| Crystal | Symmetry | Case | Method | Result | expt. |
|---|---|---|---|---|---|
| ordered CdPbSe0.5S1.5 | No. 5 | - | DFT (PBEsol) | lowest optical-branch frequency at the BZ center (negative for an imaginary mode) 42.17 cm-1; ⟨ε_∞⟩ 14.79; static refractive index n(0) averaged over directions 3.845 | - |
| ordered Ga0.75Al0.25P0.5Sb0.5 | No. 35 | +4.5% strain along the [001] axis, no transverse cell relaxation | r2SCAN meta-GGA | lowest optical-branch frequency at the BZ center (negative for an imaginary mode) 74.63 cm-1 | - |
| ScRhPdCd | No. 216 | - | PET-OMat-S (machine-learned potential) | lowest optical-branch frequency at the BZ center (negative for an imaginary mode) 128.5 cm-1 | - |
| ordered In0.75Al0.25P0.5As0.5 | No. 5 | - | SevenNet-0 (machine-learned potential) | lowest optical-branch frequency at the BZ center (negative for an imaginary mode) 69.27 cm-1 | - |
| ZrVSe3Te | P3m1 | - | rVV10 | lowest optical-branch frequency at the BZ center (negative for an imaginary mode) 26.04 cm-1 | - |
| PrOF | No. 129 | - | SevenNet-l3i5 (machine-learned potential) | lowest optical-branch frequency at the BZ center (negative for an imaginary mode) 82.09 cm-1 | - |
| NbV5Sn2 | No. 115 | - | PET-OMat-S (machine-learned potential) | lowest optical-branch frequency at the BZ center (negative for an imaginary mode) 82.00 cm-1 | - |
| Fe7Ga | No. 139 | +3% biaxial strain parallel to (110) | DFT (PBEsol) | lowest optical-branch frequency at the BZ center (negative for an imaginary mode) 151.6 cm-1 | - |
| CsRb2LaI6 | No. 146 | - | DFT (PBEsol) | lowest optical-branch frequency at the BZ center (negative for an imaginary mode) 20.96 cm-1; ⟨ε_∞⟩ 3.050; static refractive index n(0) averaged over directions 1.746; double refraction (n_e − n_o) 0.000 | - |
| Zn2PbO4 | No. 227 | in the Ni2PbO4 lattice | SevenNet-0 (machine-learned potential) | lowest optical-branch frequency at the BZ center (negative for an imaginary mode) 87.94 cm-1 | - |
| Ru3Rh2Al5 | No. 10 | - | DFT (PBEsol) | lowest optical-branch frequency at the BZ center (negative for an imaginary mode) 134.6 cm-1; electron-phonon coupling strength λ 0.247; electron mean free path at room temperature 13.46 nm | - |
| cubic perovskite BaMoO3 | No. 221 | +1% strain along the [001] axis, no transverse cell relaxation | PET-OMat-S (machine-learned potential) | lowest optical-branch frequency at the BZ center (negative for an imaginary mode) 122.4 cm-1 | - |
| AgCuBi | No. 12 | - | HSE06 hybrid DFT | lowest optical-branch frequency at the BZ center (negative for an imaginary mode) 41.49 cm-1 | - |
| Ga3AlN3As | Pm | - | r2SCAN meta-GGA | lowest optical-branch frequency at the BZ center (negative for an imaginary mode) 68.33 cm-1 | - |
| ordered Hg0.25Zn0.75S0.25Te0.75 | No. 156 | +2.4% (10-10) biaxial strain, out-of-plane dimension fixed | MACE-MPA-0 (machine-learned potential) | lowest optical-branch frequency at the BZ center (negative for an imaginary mode) 27.02 cm-1 | - |
| chalcopyrite cadmium silicon phosphide | - | -0.5% biaxial strain parallel to (001) | r2SCAN meta-GGA | lowest optical-branch frequency at the BZ center (negative for an imaginary mode) 69.54 cm-1; orientation-averaged phonon thermal conductivity at room temperature 13.82 W/(m K); lattice contribution to the thermal conductivity normal to the c axis at room temperature 14.10 W/(m K); c-axis κ_lat at room temperature 13.26 W/(m K); average lattice thermal conductivity of the isotopically pure crystal at room temperature 14.26 W/(m K) | unstrained CdSiP2 (I-42d): thermal conductivity 13.6 W/(m K) (295 K); unstrained CdSiP2 (chalcopyrite, I-42d): thermal conductivity 13.6 W/(m K) (single crystal) |